First-principles data

r2SCAN+rVV10 gives triclinic P2S7 in P-1, triclinic a calculated band gap of 2.1 eV.
PBE0 gives rocksalt potassium fluoride a calculated band gap of 9.1 eV. Measurements on it find a band gap of 10.8 eV (rock salt, mostly low-temperature values).
HSE predicts that trigonal Cs2NiTeO6 in P-3m1, trigonal has a calculated band gap of 3.0 eV.
r2SCAN+SOC gives tetragonal magnesium hexafluorozirconate (MgZrF6) in P4/mmm, tetragonal (under biaxial strain of +1.6% in the (001) plane) a calculated band gap of 0.3 eV.
r2SCAN+SOC gives orthorhombic LaZnGa in Imm2, orthorhombic a calculated band gap of 0.0 eV.
HSE predicts that orthorhombic NiMo5 in Cmmm, orthorhombic has a calculated band gap of 0.0 eV.
HISS predicts that triclinic C6Al2Cl10N2S4 in P-1, triclinic (pressurized to 1.5 GPa) has a calculated band gap of 1.7 eV.
r2SCAN+D3(BJ) predicts that rhombohedral V4TiC5 in R-3m, rhombohedral (under biaxial strain of +1% in the (0001) plane) has a calculated band gap of 0.0 eV.
r²SCAN gives hexagonal niobium monosulfide (NbS) in P-6m2, hexagonal (-0.75% [1-100] uniaxial strain) a calculated band gap of 0.0 eV.
HSE gives hexagonal RbLaS2 in P63/mmc, hexagonal (cell parameters taken from RbYbS2) a calculated band gap of 3.1 eV. As measured, RbLaS2 (R-3m) has a band gap of 3.84 eV (doped, band edge in photoluminescence excitation).
r²SCAN gives MoNi3 in Pmmn (+2.4% biaxial strain in the (010) plane) a calculated band gap of 0.0 eV.
r²SCAN gives orthorhombic HfTi2Pt4Sb4 in Aem2, orthorhombic a calculated band gap of 1.0 eV.
r2SCAN0 gives orthorhombic CH3Cl in Cmc21, orthorhombic (pressurized to 4.5 GPa) a calculated band gap of 8.3 eV.
HISS gives cubic K2TaAlO6 in Fm-3m, cubic (ε = -4.5% along [001], all other strain components zero) a calculated band gap of 0.0 eV.
rVV10 predicts that monoclinic C3H3BrN2O3 in P21/m, monoclinic ((100)-plane biaxial strain: +1%, cell clamped out of plane) has a calculated band gap of 2.9 eV.
HSE predicts that Mg4Pt2GaSn in P-6m2 has a calculated band gap of 0.0 eV.
PBE0 gives trigonal Cd5ZnSSe5 in P3m1, trigonal a calculated band gap of 2.2 eV.
HSE predicts that monoclinic Al2B4As3PSb2 in Cm, monoclinic has a calculated band gap of 1.1 eV.
CAM-B3LYP gives monoclinic Sn3PbO8 in Pm, monoclinic ((001)-plane biaxial strain: +2%, cell clamped out of plane) a calculated band gap of 4.3 eV.
GGA-PBEsol gives tetragonal HfOSe in P4/nmm, tetragonal (under biaxial strain of -2.25% in the (110) plane) a calculated band gap of 0.5 eV.
r2SCAN0+SOC predicts that monoclinic C6Br4O6Ru2 in C2/m, monoclinic (strained +3.6% in shear between [100] and [010]) has a calculated band gap of 4.5 eV.
HISS+SOC predicts that LiZrNiIn in P4222 has a calculated band gap of 0.0 eV.
GGA-PBEsol predicts that WCr10 in C2/m (+1% biaxial strain in the (010) plane) has a calculated band gap of 0.0 eV.
r²SCAN gives tetragonal URu2Si2 in I4/mmm, tetragonal (remark: not the ground state) a calculated band gap of 0.0 eV. When URu2Si2 (I4/mmm) is measured, the band gap is 0 eV (a metal, no gap).